Formula; Symmetry; Functional; Remark; Result; experimental value
NaBaP3O9; #19; vdW-DF-cx; -; ΔEf -2.50 eV per atom; -
rock-salt LiF; -; r2SCAN+D4; -; "C33 143 GPa; C44 68.0 GPa; C66 68.0 GPa"; C44 63.7 GPa (B1, single crystal, 298 K, adiabatic)
zircon-type ErVO4; -; PBE0; -; "unit cell dimension a 7.065 Å; c 6.219 Å"; a = 7.1, c = 6.279 Å (zircon)
CuAl2O4; #227; MS2; -; m_spin(Cu) 0.71 μ_B; -
Nb2SnC MAX phase; #194; r2SCAN+D4; -; ΔEf -0.51 eV per atom; -
NaYTe4O10; #133; PBE0; -; volume 17.1 Å³/atom; volume 16.82 Å³/atom (298 K, diffraction)
B11 TiAg; #129; vdW-DF-cx; -; volume 16.7 Å³/atom; TiAg (P4/mmm): volume 17.17 Å³/atom (diffraction)
monoclinic MoO2; #14; PBEsol; -; "unit cell dimension a 5.528 Å; lattice parameter b 4.856 Å; c 5.615 Å; β 120.33 deg"; a = 5.618, b = 4.867, c = 5.637 Å (monoclinic, powder XRD, on the paper's own axes)
Na7Co2O6; C2/c; PBE0; -; calculated bandgap 2.73 eV; -
CeB6; #221; r2SCAN0; -; volume 10.0 Å³/atom; volume 10.16 Å³/atom (338 K, diffraction)
KAl3(SO4)2(OH)6; R-3m; r2SCANh; -; bulk elastic modulus 65 GPa; -
TbMnO3; Pnma; r2SCANh; without LO-TO splitting; highest Γ-point phonon frequency 667 cm^-1; highest zone-centre phonon 644.4 cm⁻¹ (orthorhombic perovskite, single crystal, 300 K, far-infrared reflectivity)
cubic NiCr2O4; -; rev-vdW-DF2; -; "m_spin(Ni) 1.26 μ_B; m_spin(Cr) 2.23 μ_B"; NiCr2O4 (Fddd): ordered moment 1.83 μB (for Ni, 2 K, neutron powder diffraction), ordered moment 1.49 μB (for Cr, 2 K, neutron powder diffraction)
cerussite (PbCO3); Pnma; r2SCAN+rVV10; -; ΔEf -1.53 eV per atom; formation enthalpy -700 kJ/mol, or -1.451 eV/atom (cerussite, 298 K)
hexagonal FeGe; #191; HSE06+D3; -; volume 14.9 Å³/atom; FeGe (P213): volume 12.89 Å³/atom (diffraction)
Fe4O5; #63; RPBE; in its own antiferromagnetic order; total magnetic moment per atom 0.00 μ_B/atom; -